First-principles data

Q: What does r²SCAN give for Sr3Ag3Ga (C2/m)?
A: The volume is 28.9 Å^3/atom.

Q: What does r²SCAN give for tetragonal Sc₄RuAg₃ (P4/mmm, no. 123)?
A: The volume is 19.0 Å^3/atom.

Task: estimate the r2SCAN+rVV10 result for cubic TlCl (Pm3̄m, no. 221).
Answer: volume 27.3 Å^3/atom
Experiment gives TlCl (Pm-3m) a volume of 29.68 Å³/atom (diffraction).

Q: What does r²SCAN give for orthorhombic TiVRh (Cmmm, no. 65)?
A: The volume is 14.4 Å^3/atom.

Q: What does r²SCAN give for monoclinic RbPbVO₅ (C2/c, no. 15)?
A: The volume is 15.9 Å^3/atom.

Q: What does r²SCAN give for Ca3ZnAl4O10 (Pca21)?
A: The volume is 12.7 Å^3/atom.

Q: What does r2SCAN+rVV10 give for rhombohedral La₈SiSe₄S₃ (R3̄m, no. 166)?
A: The volume is 27.4 Å^3/atom.

Q: What does r2SCAN+rVV10 give for C7H12N4O5 (P21)?
A: The volume is 8.3 Å^3/atom.

Q: What does r²SCAN give for monoclinic Zr₈Fe₂Zn (C2/m, no. 12)?
A: The volume is 20.0 Å^3/atom.

Q: What does r2SCAN+rVV10 give for Y5GeTe4 (I4/m)?
A: The volume is 28.3 Å^3/atom.

Q: What does r²SCAN give for tetragonal Ca₂NiRh₃Ge₄ (P4̄m2, no. 115)?
A: The volume is 17.5 Å^3/atom.

Q: What does r²SCAN give for tetragonal VWCr₂ (P4/mmm, no. 123)?
A: The volume is 13.2 Å^3/atom.

Q: What does r²SCAN give for Cr2AsN (Pmmn)?
A: The volume is 12.3 Å^3/atom.

Q: What does r²SCAN give for orthorhombic Nb₆NiC₄ (Cmcm, no. 63)?
A: The volume is 12.7 Å^3/atom.

Task: estimate the r²SCAN result for tetragonal CoPt₅As (P4/mmm, no. 123).
Answer: volume 15.6 Å^3/atom

Task: estimate the r²SCAN result for monoclinic Ca₅Zn₄ (P2₁/c, no. 14).
Answer: volume 28.0 Å^3/atom